Calculated properties

FeNb2Ga2 [#127] | rSCAN | N(E) within ~0.2 eV of EF: 0.451 states/eV per atom | electron spin polarization in an energy window around EF: -2.81 % | maximum local spin moment: 2.842 μB
Pt2Ni3Al5 [#10], uniaxially strained by +2.4% along [001], zero transverse strain | GGA-PBEsol | N(E) within ~0.2 eV of EF: 0.360 states/eV per atom | strain energy Es: 5.979 meV per atom | uniaxial stress (+ tensile, − compressive): 6.050 GPa
AgCu2GaTe4 [I-42m], +2% biaxial strain in the (001) plane, other dimensions held | r²SCAN | N(E) within ~0.2 eV of EF: 0.634 states/eV per atom | strain energy Es: 7.309 meV per atom | average in-plane stress (tensile positive): 1.995 GPa
Ni3Fe [#194] | HSE | N(E) within ~0.2 eV of EF: 0.262 states/eV per atom | electron spin polarization in an energy window around EF: -10.84 % | arithmetic mean of the Voigt and Reuss shear moduli: 38.80 GPa | Hill Young's modulus EH: 108.2 GPa | maximum local spin moment: 3.563 μB | relative energy vs. the Pm-3m polymorph: 81.96 meV per atom; vs observed: Ni3Fe (Pm-3m): ordered moment 2.75 μB (for Fe, neutron diffraction)
Ge3Sn6C [#160] | r²SCAN | N(E) within ~0.2 eV of EF: 0.123 states/eV per atom
Mn2CoGe [#216], at p = 4 GPa | mBEEF (remark: doubtful: the run may have ended in a false, metastable or unconverged electronic or spin state) | N(E) within ~0.2 eV of EF: 1.028 states/eV per atom | average electron speed at the Fermi level: 2.629 10⁵ m/s | electron spin polarization in an energy window around EF: -59.00 % | maximum local spin moment: 3.377 μB
ZrRuMnAl [F-43m] | r2SCAN+SOC | N(E) within ~0.2 eV of EF: 0.738 states/eV per atom | maximum local spin moment: 3.570 μB | magnitude of the largest atomic orbital magnetic moment: 0.014 μB
Ti5TaSb2 [#115] | AM05 (remark: doubtful: the average over energy may be far from the value at the Fermi level itself, and can even change the other way) | N(E) within ~0.2 eV of EF: 1.569 states/eV per atom